| crystal | space group | system | method | result | experimental value |
|---|---|---|---|---|---|
| Li3WO4 | No. 13 | - | r2SCAN | calculated VBM–CBM gap 0.43 eV | - |
| K2Al2As2O7 | P-3m1 | - | the RPA on the volume (on r2SCAN's orbitals) | equilibrium volume V_0 within the random phase approximation (RPA) 16.36 Å3/atom | - |
| Sc2Ni3Ge5 | No. 36 | double counting: fixed, bands: r2scan, kelvin: 600 | r2SCAN+DMFT at 600 K with a fixed double counting | magnetic-ion character at the poorer band edge in DMFT, set to 0 if gapless or if a wide band determines the gap 0.00 % | - |
| TmCoCl | No. 164 | - | r2SCAN+rVV10 | volume per atom 21.1 Å3/atom | - |
| CaTi2SnO6 | No. 26 | - | r2SCAN | density ρ 4.87 g/cm^3; decomposition energy (negative if stable) 72 meV atom⁻¹; cohesive energy per atom 6.11 eV/atom | - |
| Ca8As5Br (130) | No. 82 | - | r2SCAN | γ_surf 0.74 J/m^2 | - |
| CsLiSO3·2H2O (010) | No. 8 | - | r2SCAN+rVV10 | γ_surf 0.53 J/m^2 | - |
| AgVTeO6 | No. 163 | - | r2SCAN+U | shear modulus 28 GPa; Young's modulus 75 GPa | - |
| Ti10Ga3Sb3 | Fmm2 | - | r2SCAN | volume per atom 17.3 Å3/atom | - |
| ZrSnF6 (001) | No. 13 | - | r2SCAN+rVV10 | γ_surf 0.45 J/m^2 | - |
| WC-type vanadium nitride | - | - | r2SCAN | formation energy per atom -1.35 eV/atom | VN (Fm-3m): formation enthalpy = -220 kJ/mol |
| triclinic Na4P4O12·4H2O | - | - | the RPA on the volume (on PBEsol's orbitals) | equilibrium volume V_0 within the random phase approximation (RPA) 11.56 Å3/atom | volume = 11.60 Å³/atom (diffraction) |
| TaMn | No. 221 | - | r2SCAN | bulk elastic modulus 254 GPa | - |
| Y2GeAs | No. 63 | - | r2SCAN | volume per atom 23.9 Å3/atom | - |
| LiCaAs | No. 62 | - | AFQMC on the volume (against r2SCAN) | AFQMC volume correction 0.3 % | - |
| TiO(SO4)·H2O | No. 19 | - | HSE06 | calculated VBM–CBM gap 4.24 eV | - |
| ordered MgTe0.8Se0.2 | No. 156 | - | r2SCAN+rVV10 | formation energy per atom -1.10 eV/atom | - |
| NbFeB | P-62m | (20-21) surface | r2SCAN | γ_surf 3.16 J/m^2 | - |
| Cd4TeSe3 | P-43m | - | HSE06+D3 | calculated VBM–CBM gap 1.46 eV | - |
| MoAlGe | No. 43 | - | r2SCAN | total magnetic moment per atom 0.00 μB per atom | - |
| Co2Ni5 | C2/c | - | r2SCAN | bulk elastic modulus 222 GPa | - |
| Sr2Ca2P2O | I4/mmm | - | diffusion Monte Carlo on cohesion (with LDA's fixed nodes, against r2SCAN+rVV10) | diffusion Monte Carlo correction to the cohesive energy -0.35 eV/atom | - |
| LiSnS2 (11-20) | No. 166 | - | r2SCAN+rVV10 | γ_surf 0.35 J/m^2 | - |
| BaAl4Se7 | No. 7 | - | G0W0 with the Bethe-Salpeter equation (from r2SCAN) | calculated E_g^opt (G0W0+BSE) 4.05 eV; G0W0-BSE energy of the first direct exciton 4.06 eV; calculated binding energy of the exciton associated with the optical gap 0.24 eV | - |
| Fe3Ge2Si | No. 191 | - | r2SCAN | μ_0M (r2SCAN) 0.00 T | - |
| LiTlCl2 | No. 63 | - | r2SCAN+rVV10 | volume per atom 24.9 Å3/atom | - |
| LiVN2 | Pna21 | - | r2SCAN | density ρ 3.19 g/cm^3; decomposition energy (negative if stable) -1 meV atom⁻¹; cohesive energy per atom 4.97 eV/atom | - |
| La2InN | No. 63 | - | r2SCAN | bulk elastic modulus 70 GPa | - |
| TiSnSb | No. 70 | - | r2SCAN+DMFT at 600 K with a fixed double counting | magnetic-ion character at the poorer band edge in DMFT, set to 0 if gapless or if a wide band determines the gap 0.00 % | - |
| beta-tellurium monoiodide | - | - | AFQMC on cohesion (against r2SCAN+rVV10) | change in cohesive energy on going from DFT to auxiliary-field QMC -0.09 eV/atom | - |
| Cs2CoF5 (101) | No. 123 | - | r2SCAN | γ_surf 0.29 J/m^2 | - |
| Fe3O2(O2)3 | No. 166 | - | HSE06 | total magnetic moment per atom 0.55 μB per atom | - |